Computed values

Calculations on AgGaO2 (space group P3m1) with DFT (LDA) yield a lattice constant a of 3.090 Å and a lattice constant c of 6.114 Å.

With PET-MAD-S 1.6 (machine-learned potential), we obtain for Al7 As6 Ga2 P3 (space group Cm, no. 8) a volume of 22.1 Å³/atom.

Calculations on a Ti-on-In substitution (TiIn) (4-fold site) in C1 In2 S1 (space group P3m1, no. 156) (under +1% of biaxial strain in the (0001) plane (on the ordered crystal's own axes), 1 in 18) with DFT-PBEsol yield a calculated gap between filled and empty levels of 0.000 eV.

With WC, we obtain for the (010) surface of Ge2N2O (space group Cmc21) (5.8 Å film) (remark: doubtful: it includes the strain energy of another functional's geometry) a surface energy of 1.53 J/m2.

With DFT-r2SCAN, we obtain for Li1 P1 Te4 Zn1 (space group I4̄, no. 82) a calculated band gap of 0.62 eV.

With DFT-PBE, we obtain for a Na-on-Ti substitution (NaTi) in titanium trialuminide (TiAl₃) (space group C2/m, no. 12) (1 in 8) a lattice constant a of 5.556 Å, a lattice constant b of 5.552 Å, a lattice constant c of 8.807 Å, a mean distance from the doped site to its 12 nearest neighbours of 2.889 Å and a change in volume per atom of 1.811 %.

With DFT-PBE, we obtain for a Mg-on-Mn substitution (MgMn) in ilmenite-type MnNiO₃ (25% Mg) (remark: not the ground state) a calculated gap between filled and empty levels of 0.000 eV.

With PBE+D3(BJ), we obtain for P (space group Cmce) a lattice constant a of 3.317 Å, a lattice constant b of 10.19 Å, a lattice constant c of 4.173 Å, a density of 2.916 g/cm³, a mean distance to the nearest neighbour of 2.223 Å and a mean distance from P to its 3 nearest neighbours of 2.231 Å. As measured, it has a = 3.314, b = 10.48, c = 4.375 Å (A17 orthorhombic, 300 K, high-pressure powder XRD, on the paper's own axes) and a density of 2.7 g/cm³ (black phosphorus, approximate).

With HSE06+D3(BJ), we obtain for a (100)-oriented surface of O2 Rb2 Sn1 (space group P2₁2₁2₁, no. 19) (5.9 Å film) a calculated smallest direct gap of 2.608 eV.

With DFT-PBE, we obtain for a neutral vacant O site (VO) (next to 2 Ta) in ordered KTa₀.₅Nb₀.₅O₃ (space group P4mm, no. 99) (30-atom cell) (remark: doubtful: the moment doesn't fit the electron count, so bands are partly filled on this k-mesh) a net spin moment of the cell of 0.756 μB and a largest spin moment on one atom of 0.076 μB.

Calculations on Al1 N6 Sc5 (space group C2/m, no. 12) with DFT-PBE yield a lattice constant a of 13.74 Å, a lattice constant b of 3.148 Å, a lattice constant c of 6.285 Å, a density of 4.214 g/cm³, a mean distance to the nearest neighbour of 2.192 Å and a β of the conventional cell of 103.2 °.

Calculations on C2 Ga1 V1 (space group P6₃mc, no. 186) with PW91 (remark: doubtful: it includes the strain energy of another functional's geometry) yield an energy of formation of 0.33 eV/atom.

With DFT-PBEsol, we obtain for C2 Si1 Ta4 Zn1 (space group P6̄m2, no. 187) a density of states within about 0.4 eV of the Fermi level of 0.412 states/eV per atom.

With DFT-PBEsol, we obtain for a nanosheet of H1 Sn3 (with F for the outermost H) a work function of 6.98 eV.

With DFT-PBE, we obtain for a (001)-oriented surface of chlorargyrite (silver(I) chloride) (13.6 Å film) an electron affinity of 4.45 eV. When AgCl (Fm-3m) is measured, the electron affinity is 3 eV.

Calculations on a (101̄0)-oriented surface of potassium fluorotitanate (K₂TiF₆) (space group P3̄m1, no. 164) (5.0 Å film) with DFT-PBE yield a mean distance to the nearest neighbour of 2.087 Å, a distance between the film's outermost nuclei of 3.098 Å and a shortest distance between two atoms of 1.881 Å.